Compound	Space group	Method	Volume [Å³ per atom]	measured
CuCmS2	P21/c	DFT-r2SCAN	19.3	-
Mg5In2Si2	Cmce	DFT-r2SCAN	21.2	-
LiI	P63/mmc	r²SCAN+rVV10	26.4	LiI (Fm-3m): volume 27.00 Å³/atom (diffraction)
CaW(PO4)2	C2/m	r²SCAN+U	12.6	-
Sb3NS3	P63/m	r²SCAN+rVV10	24.9	-
Ni6Cu5Si	Cmmm	DFT-r2SCAN	10.8	-
Fr2RbYCl6	Fm-3m	r²SCAN+rVV10	36.4	-
TlBi2NiO6	R3	r²SCAN+U	13.9	-
BaAgAu2In	I-4m2	DFT-r2SCAN	25.2	-
YMgRh	Pnma	DFT-r2SCAN	20.6	-
Li5USe5	C2/m	DFT-r2SCAN	23.1	-
La2Pd4AuAl3	P-4m2	DFT-r2SCAN	20.0	-
AlTe	R-3m	r²SCAN+rVV10	31.4	-
SrZn5	Cmcm	DFT-r2SCAN	18.7	SrZn5 (Pnma): volume 19.59 Å³/atom (diffraction)
CoPd3Cu	C2/m	DFT-r2SCAN	13.6	-
K2Cd2Te2Se	C2/m	r²SCAN+rVV10	33.9	-
Sc3MgC	P63/mmc	DFT-r2SCAN	20.8	-
SrMn3O6	Cc	r²SCAN+U	12.2	-
SrMg5Zn2	Immm	DFT-r2SCAN	23.8	-
ScPdAs	P21/m	DFT-r2SCAN	17.1	-
LiYNiGe	F-43m	DFT-r2SCAN	15.4	-
Na2ZrSn3Se6	C2/m	r²SCAN+rVV10	25.6	-
K2ZnNp3O12	C2/m	DFT-r2SCAN	17.5	-
YSc2Zn3	P4/mmm	DFT-r2SCAN	19.8	-